DFT results

## LiMgPdSn-type CrFeCoGe
PBEsol results
atomic volume: 11.2 A^3/atom

## cubic In4As3N (Pm-3m, #221)
r²SCAN results
atomic volume: 20.7 A^3/atom

## MgIr2Sn2 (P-3m1)
MACE-MPA-0 (machine-learned potential) results
atomic volume: 19.1 A^3/atom

## RbMg3ZnPAs2 (Pmm2)
PBEsol results
atomic volume: 23.8 A^3/atom

## rhombohedral B2PN (R3m, #160)
PBEsol results
atomic volume: 8.7 A^3/atom

## monoclinic ordered IrSi0.5Ge1.5 (Pm, #6)
PBEsol results
atomic volume: 16.5 A^3/atom

## orthorhombic WZr3C4 (Amm2, #38)
r2SCAN+SOC results
atomic volume: 15.4 A^3/atom

## cubic Ra2CdSeO6 (Fm-3m, #225)
HSE06 results
atomic volume: 14.2 A^3/atom

## orthorhombic ordered AuTe0.5S0.5 (Cmc21, #36)
PET-OMAD-S (machine-learned potential) results
atomic volume: 23.8 A^3/atom

## rhombohedral BaSiF6 (R-3m, #166)
PET-MAD-S 1.6 (machine-learned potential) results
atomic volume: 13.1 A^3/atom
measured: volume 13.08 Å³/atom (diffraction)

## monoclinic HfZr2S2Se2Te2 (Cm, #8)
SCAN+rVV10 results
atomic volume: 26.9 A^3/atom

## cubic Au3Cu (Pm-3m, #221), -1% biaxial strain parallel to (110)
r²SCAN results
atomic volume: 16.0 A^3/atom
measured: unstrained Au3Cu (Pm-3m): volume 15.76 Å³/atom (diffraction)

## anti-Ruddlesden-Popper Ca4Sb2O (I4/mmm, #139)
PBEsol+D3(BJ) results
atomic volume: 23.9 A^3/atom
measured: volume 25.53 Å³/atom (diffraction)

## trigonal Sn2SSe2Te (P3m1, #156)
rev-vdW-DF2 results
atomic volume: 27.2 A^3/atom

## wurtzite ZnO (P63mc, #186), +1% [1-100] uniaxial strain
r²SCAN results
atomic volume: 11.8 A^3/atom
measured: unstrained ZnO (P63mc): volume 11.90 Å³/atom (298 K, diffraction)

## rhombohedral Mg7S2Se3Te2 (R3m, #160), -1% biaxial strain parallel to (0001)
r²SCAN results
atomic volume: 26.8 A^3/atom